Calculated properties

We ran r²SCAN on Au3Pb2Bi [P3m1] and found that its heat of formation is -0.05 eV atom⁻¹. We ran HSE on GaGeSbO6 [P312] and found that its calculated VBM–CBM gap is 3.50 eV. When ZnAlSbSe [Pmn21] is calculated with r²SCAN, the r2SCAN-calculated ε_inf is 8.37. When K₂PbBe₂F₈ [R-3m] is calculated with r²SCAN, the calculated VBM–CBM gap is 6.14 eV. We ran GGA-PBEsol on LiCaCd₂ [Fm-3m] and found that its total magnetic moment per atom is 0.00 Bohr magnetons per atom. When C15 CaAl2 [Fd-3m] is calculated with r²SCAN, the V/N is 21.2 Å³ per atom. In experiments on it, the volume is 21.49 Å³/atom (diffraction). We ran HSE on Cd₂SbP₂I [C2/c] and found that its calculated smallest direct gap is 2.31 eV. When LiDyPb₂ [P4/mmm] is calculated with GGA-PBEsol, the density is 9.90 g/cm³ and the N(EF) is 0.43 per eV per atom. When Bi₂ZnZrO₆ [R3] is calculated with r²SCAN, the density is 8.06 g/cm³, the energy relative to the most stable decomposition products is 74 meV per atom and the cohesion energy is 4.89 eV atom⁻¹. When Ru2CdTe [Fm-3m] is calculated with r²SCAN, the total magnetic moment per atom is 0.00 Bohr magnetons per atom. When YTe2 [P4/nmm] is calculated with r2SCAN+rVV10, the solar absorptivity of a planar surface is 53 %, the localized surface plasmon resonance quality factor −ε1/ε2 at 633 nm is 0.00, the reflectivity R(λ = 633 nm) is 29 %, the T_vis (daylight, 10 nm thick film) is 60 % and the difference in %R between polarizations (λ = 633 nm) is 8 points. We ran r2SCAN with independent particles and HSE06's gap on InBF₄ [Pnma] and found that its electronic contribution to the relative permittivity at the independent-particle level is 2.58, its Abbe number is 27.2, its spread in the absorption edge across light polarizations is 0.04 eV and its optical absorption coefficient α at 589 nm is 0.00 per μm. When Ra₂ZrSe₄ [I4/mmm] is calculated with r²SCAN, the heat of formation is -2.01 eV atom⁻¹. When ZrNiPt₂ [I4/mmm] is calculated with r²SCAN, the V/N is 15.3 Å³ per atom. When Y₂P [R-3m] is calculated with r²SCAN, the r2SCAN electron-phonon resistivity at room temperature in the lowest-resistivity direction is 28.44 micro-ohm cm, the resistivity anisotropy ρ_max/ρ_min (r2SCAN) is 3.96, the r2SCAN electron-phonon resistivity at 77 K in the Ziman approximation is 6.37 micro-ohm cm, the r2SCAN relative temperature coefficient of the electron-phonon resistivity, d(ln ρ)/dT, at room temperature is 0.36 % per K, the τ_Drude (300 K, r2SCAN) is 13.1 fs and the ħω_p (r²SCAN) is 3.14 eV. When BaCaNCl [R3m] is calculated with r2SCAN+rVV10, the V/N is 22.6 Å³ per atom. We ran PBEsol, from the optical spectrum on CaZn₂ [P6/mmm] (wavelength: 633, thickness: 10) and found that its conduction-electron plasma energy is 6.46 eV. When Li₃TlCl₆ [C2/m] is calculated with r²SCAN, the electronic part of the relative permittivity (εel) is 3.36, the frequency of the lowest-lying optic mode at the zone centre is 75 cm-1, the maximum zone-center phonon frequency with LO-TO splitting is 382 cm-1, the combined spectral width of the hyperbolic regions is 250 cm-1 and the lowest polar transverse optical phonon frequency ωTO is 76 cm-1. When Ca₃(BO₃)As [R-3c] is calculated with r²SCAN, the total magnetic moment per atom is 0.00 Bohr magnetons per atom. When Li₆SrRh [R-3m] is calculated with r²SCAN, the V/N is 21.5 Å³ per atom. We ran r2SCAN, of the electrons alone, at long wavelengths on Sr₂Ti₃O₈ [C2/m] and found that its n is 2.086 and its optical anisotropy Δn is 0.299. When Y2CO [R-3m] (start: HSE06) is calculated with GW (G0W0@HSE06), the calculated VBM–CBM gap is 0.53 eV. We ran r2SCAN+rVV10 on BePO2N [Cc] and found that its V/N is 10.1 Å³ per atom. When Mg₂TiSiO₆ [R-3] is calculated with HSE, the εs is 13.6.